DFT results

Compound & Space group & Theory & Average volume per atom [Å³/atom] & measured \\
\hline
N$_6$Ti$_2$Zn$_3$Zr & Pna2$_1$ & r²SCANh & 12.4 & - \\
Cr$_2$O$_4$Sr & Pnma & DFT-HSE06 & 10.9 & Cr2O4Sr (Pmmn): volume = 12.51 Å³/atom (diffraction) \\